Calculated properties

[B3PW91] trigonal Zr2TiS6 (P-3m1, #164), neutral Zr vacancy defect (Vac_Zr), calculated in a cell of 36 atoms: calculated maximum gap around the Fermi energy = 0.379 eV, calculated HOMO-LUMO gap = 0.000 eV
[r²SCAN+rVV10] In2Ga3N5 (Imm2), Cd substituting for Ga (site 2 of 2), 1 in 9 (remark: doubtful: the moment doesn't fit the electron count, so bands are partly filled on this k-mesh): calculated maximum gap around the Fermi energy = 0.619 eV, calculated HOMO-LUMO gap = 0.000 eV [experimental value: In2Ga3N5 (alloy, P63mc): band gap = 2.05 eV (film, optical transmission)]
[r2SCAN meta-GGA] InSbO3, Ge atom occupying an In lattice site (Ge_In) in a sheet, 1 out of 6: calculated maximum gap around the Fermi energy = 2.576 eV, calculated HOMO-LUMO gap = 0.359 eV
[r²SCAN+D3(BJ)] trigonal YSc3In2N6 (P3m1, #156): calculated maximum gap around the Fermi energy = 0.903 eV, calculated HOMO-LUMO gap = 0.903 eV